Computed values

With GGA-PBE, we obtain for marcasite-type FeSe2 (+1.5% uniaxial deformation along [001]) (remark: doubtful) a lattice constant a of 4.783 Å, a lattice constant b of 5.780 Å, a lattice constant c of 3.660 Å, a density of 7.017 g/cm³, a mean distance to the nearest neighbour of 2.370 Å and a shortest distance from Fe to its first shell of neighbours of 2.370 Å. In experiments on FeSe2 (Pnnm), a = 4.788, b = 5.778, c = 3.582 Å (198 K, diffraction, on the paper's own axes). In experiments on unstrained FeSe2 (ferroselite, Pnnm), the density is 7.134 g/cm³ (298 K, X-ray cell volume).
Calculations on potassium sodium chloride (K2NaCl3) in P-3m1, trigonal (-0.75% (0001) biaxial strain) with GW (G0W0 from LDA) yield a calculated band gap of 8.08 eV.
With PET-OMat-S+D3(BJ) (machine-learned potential), we obtain for zinc-blende InAs (+0.75% uniaxial deformation along [111]) a lowest optical phonon at the zone centre (negative if imaginary) of 206.9 cm⁻¹.
Calculations on a 2D slab of WSeTe (in-plane εxx = εyy = +1.5%) with GGA-PBE yield a lowest optical phonon at the zone centre (negative if imaginary) of 135.1 cm⁻¹.